Computed values

Crystal & Space group & System & Theory & Remark & Result & experiment \\
\hline
Cu$_{2}$TiZn & F-43m & - & PBEsol & - & c$_{44}$ 106.9 GPa; polarization-averaged intraband plasma energy 3.692 eV; directionally averaged resistivity–mean free path product 14.70 10⁻¹⁶ Ω m²; isotropic Poisson ratio (VRH) 0.340 & - \\
LuSe$_{4}$Ta & P2/c & - & r2SCAN & - & harmonic average of the effective mass of holes over crystal directions 0.338 mₑ & - \\
HfPtSe$_{2}$Te$_{2}$ & Cm & - & rVV10 & - & electronic density of states near the Fermi level (within about 0.4 eV) 0.240 states/eV per atom & - \\
Ge3SnO8 & Pmmm & - & r2SCAN & - & average volume per atom 10.0 Å³/atom & - \\
matlockite-type BaClF & - & - & PBEsol & - & average volume per atom 22.5 Å³/atom & volume = 23.25 Å³/atom (diffraction) \\
Al$_{4}$Ge$_{3}$P$_{4}$Si & Cm & (001) plane strained biaxially by +2% & r2SCAN & without LO-TO splitting & highest optical phonon frequency at Γ 426 cm⁻¹ & - \\
Sr2Mg2PdPtSi4 & C222 & +2.25% biaxial strain in the (100) plane & HSE06 & - & lowest optical-branch frequency at the BZ center (negative for an imaginary mode) 66.90 cm⁻¹ & - \\
ordered GaTe$_{0.5}$S$_{0.5}$ & P6$_{3}$mc & - & PBEsol+D3(BJ) & - & formation energy from the elements -0.44 eV/atom & - \\
SSn$_{6}$Te$_{5}$ & P-3m1 & under an applied pressure of 4 GPa & r2SCAN & - & volumetric change -7.263 % & - \\
Fe3Ge & Pm-3m & +1.6% biaxial strain in the (001) plane & PBEsol+DMFT & - & calculated bandgap energy 0.00 eV & - \\
Cd$_{3}$PbSe$_{4}$ & Pmmm & - & AM05 & - & formation energy from the elements -0.46 eV/atom & - \\
AlCuTe$_{4}$Zn$_{2}$ & I-42m & - & r2SCAN & - & mean high-frequency relative permittivity 8.228; long-wavelength refractive index n$_{∞}$ averaged over polarisation directions 2.868 & - \\